Compound & Space group & System & Theory & V/N [Å³ per atom] & experiment \\
\hline
Ge3Si3N8 & P-6 & - & GGA-PBEsol & 11.5 & - \\
ThCr2Si2-type LaCo2P2 & I4/mmm & spins alternating (001) planes & GGA-PBEsol & 15.5 & - \\
PHF2 & P212121, No. 19 & - & r2SCAN+D3(BJ) & 12.2 & - \\
GeSiCSn & R3m & - & GGA-PBEsol & 18.4 & - \\
ordered EuGa0.5Al1.5 & R-3m, No. 166 & - & MACE-MPA-0 (machine-learned potential) & 21.8 & - \\
vanadium monoxide (VO) & R-3m, No. 166 & -0.5% strain applied along the [0001] axis & GGA-PBE & 9.6 & unstrained VO (Fm-3m): volume = 8.57 Å³/atom (diffraction) \\
zinc indate (ZnIn2O4) & Pnma, No. 62 & at 6 GPa & r²SCAN & 12.3 & - \\
In4PAs3 & R3m & - & GGA-PBEsol & 27.5 & - \\
PbSi9 & R3m, No. 160 & at 2 GPa & PET-MAD-S 1.6 (machine-learned potential) & 21.3 & - \\
zinc-blende AlP & F-43m & - & PET-OMat-S+D3(BJ) (machine-learned potential) & 20.3 & - \\
CuCoTi2 & P4mm, No. 99 & - & PET-OMat-S (machine-learned potential) & 13.8 & - \\
D022 Ni3V & I4/mmm, No. 139 & at 3 GPa & DFT-LDA & 10.3 & Ni3V (I4/mmm) at ambient pressure: volume = 11.14 Å³/atom (diffraction) \\
ordered SnS1.75Se0.25 & R3m, No. 160 & - & DFT-LDA & 22.9 & - \\
Sn2K2PSb & P3m1, No. 156 & - & GGA-PBE & 34.1 & - \\
YLa & P-6m2, No. 187 & +3.6% isotropic strain within the (0001) plane & SCAN & 37.0 & - \\
NiCu3 & Cmmm & - & EAM (force field) & 11.6 & - \\
Ga8Te3Se3S2 & Cm, No. 8 & +4.5% strain applied along the [010] axis & PBE+D3(BJ) & 26.6 & - \\
palladium silicide (Pd2Si) & P63/mmc, No. 194 & at 1.5 GPa & GGA-PBEsol & 13.8 & Pd2Si (P-62m) at ambient pressure: volume = 13.94 Å³/atom (diffraction) \\
Si3CSn2 & P3m1 & +4.5% biaxial strain in the (0001) plane & GGA-PBEsol & 22.2 & - \\
α-Sn & Fd-3m & -1% biaxial strain in the (001) plane & MACE-MPA-0 (machine-learned potential) & 35.5 & unstrained Sn (Fd-3m): volume = 34.19 Å³/atom (diffraction) \\
iridium monosilicide (IrSi) & P213, No. 198 & - & vdW-DF-C09 & 13.4 & IrSi (Pnma): volume = 13.99 Å³/atom (diffraction) \\
WNbO4 & Cmmm, No. 65 & -2.4% isotropic strain within the (100) plane & GGA-PBE & 11.1 & - \\
CuCdO2 & R3m, No. 160 & +1% strain applied along the [0001] axis & WC & 13.5 & - \\
TiLaRbO4 & I4mm, No. 107 & -2.4% isotropic strain within the (100) plane & GGA-PBEsol & 15.6 & - \\
α-tin monoxide & - & - & PBE+D3(BJ) & 17.5 & volume = 17.46 Å³/atom (diffraction) \\
AuC6 & P6/mmm & - & GGA-PBEsol & 12.2 & - \\
TiZrCa2O6 & I4/m, No. 87 & - & GGA-PBEsol & 12.0 & - \\
Co3NiSi8 & I4/mmm & +1.5% uniaxial strain along [110] & GGA-PBE & 13.0 & - \\
Ni2CuAl2 & P3m1 & - & GGA-PBEsol & 13.0 & - \\
fluorite-type lead fluoride & - & - & DFT-LDA & 16.4 & volume = 18.02 Å³/atom (diffraction) \\
TiSeN2S & I-4m2, No. 119 & - & PET-OMat-S (machine-learned potential) & 14.6 & - \\
potassium chromium trifluoride (KCrF3) & C2/m, No. 12 & -1.6% isotropic strain within the (001) plane & PET-OMat-S (machine-learned potential) & 15.2 & unstrained KCrF3 (C2/m): volume = 14.55 Å³/atom (diffraction) \\